{"compound": "2H-SiC", "space_group": "P63mc", "system": "(10-10) surface, 10.7 Å film, hydrogen-capped", "method": "HSEsol", "calculated smallest direct gap [eV]": 3.961, "experiment": "bulk SiC (cubic, F-43m): smallest direct gap 6.0 eV (300 K)"}
{"compound": "ordered Hf0.5Ti0.5O2", "space_group": "I41md", "system": "(110) surface plane, film 4.7 angstroms in thickness", "method": "SCAN", "calculated smallest direct gap [eV]": 4.249}
{"compound": "beta-Si3N4", "system": "(0001) surface plane, film 4.4 angstroms in thickness", "method": "HSE06@PBE", "calculated smallest direct gap [eV]": 2.827, "experiment": "bulk Si3N4 (c (cubic), Fd-3m): band gap 4.8 eV"}
{"compound": "ordered CsBr0.5I0.5", "space_group": "P4/mmm", "method": "r²SCAN+D3(BJ)", "calculated smallest direct gap [eV]": 4.540}
{"compound": "Al2AsBi", "space_group": "P3m1", "system": "(11-20) surface plane, film 6.4 angstroms in thickness", "method": "B3LYP", "calculated smallest direct gap [eV]": 1.622}
{"compound": "Al4GeO8", "space_group": "C2/m", "method": "PBE0@PBE", "calculated smallest direct gap [eV]": 6.618}
{"compound": "MoSeTe", "space_group": "P63mc", "method": "PBE0", "calculated smallest direct gap [eV]": 2.284}
{"compound": "ordered Ge0.5Si0.5O2", "space_group": "I41md", "method": "DFT (PBEsol)", "calculated smallest direct gap [eV]": 2.865}
{"compound": "MgZnPI", "space_group": "P3m1", "system": "(11-20) surface plane, film 6.4 angstroms in thickness", "method": "DFT (PBEsol)", "calculated smallest direct gap [eV]": 1.649}
{"compound": "ordered ZnS0.5Se0.5", "space_group": "R3m", "system": "(11-20) surface plane, film 4.0 angstroms in thickness", "method": "HSE06@PBE", "calculated smallest direct gap [eV]": 3.648}
{"compound": "SiSSe", "space_group": "P3m1", "system": "sheet, 1 layer", "method": "hybrid DFT (HSE06)", "calculated smallest direct gap [eV]": 2.249}
{"compound": "HfSSe", "space_group": "P2/m", "system": "sheet, 3 layers", "method": "optB88-vdW", "calculated smallest direct gap [eV]": 0.809}
{"compound": "Li2AgBr3", "space_group": "C2/m", "system": "(010) surface plane, film 18.0 angstroms in thickness", "method": "PBE0@PBE", "calculated smallest direct gap [eV]": 4.557}
{"compound": "ordered SnS0.75Se1.25", "space_group": "Pm", "method": "HSE03", "calculated smallest direct gap [eV]": 1.306}
{"compound": "Janus SnSSe", "method": "HSEsol", "calculated smallest direct gap [eV]": 1.994}
{"compound": "SnO2", "space_group": "P3121", "system": "(0001) surface, 12.5 Å film", "method": "HSE06@PBE", "calculated smallest direct gap [eV]": 3.144, "experiment": "bulk SnO2 (tetragonal, P42/mnm): band gap 3.6 eV"}
{"compound": "Mg2SnSiN4", "space_group": "I-4", "method": "HSE06@PBE", "calculated smallest direct gap [eV]": 3.514}
{"compound": "GeC", "space_group": "R-3m", "method": "PBE0", "calculated smallest direct gap [eV]": 3.175}
{"compound": "K2ClBr", "space_group": "R-3m", "system": "(11-20) surface, 8.8 Å film", "method": "hybrid DFT (HSE06)", "calculated smallest direct gap [eV]": 5.298}
{"compound": "ordered Ga0.5Al0.5N", "space_group": "P3m1", "system": "(11-20) surface plane, film 6.3 angstroms in thickness", "method": "vdW-DF", "calculated smallest direct gap [eV]": 2.375}
{"compound": "chalcopyrite CuInSe2", "space_group": "I-42d", "system": "(110) surface plane, film 6.1 angstroms in thickness", "method": "DFT (PBE)", "calculated smallest direct gap [eV]": 0.997, "experiment": "bulk CuInSe2 (chalcopyrite, I-42d): band gap 1.02 eV"}
{"compound": "rocksalt LiBr", "space_group": "Fm-3m", "system": "(001) surface plane, film 16.2 angstroms in thickness", "method": "DFT (PBE)", "calculated smallest direct gap [eV]": 5.061, "experiment": "bulk LiBr (Fm-3m): optical gap 7.2 eV (lowest absorption peak)"}
{"compound": "tetragonal HfO2", "method": "revPBE", "calculated smallest direct gap [eV]": 5.044, "experiment": "HfO2 (phase not stated): smallest direct gap 5.9 eV"}
{"compound": "WSnS2Te2", "space_group": "Imm2", "system": "(110) surface plane, film 5.4 angstroms in thickness", "method": "revPBE", "calculated smallest direct gap [eV]": 0.595}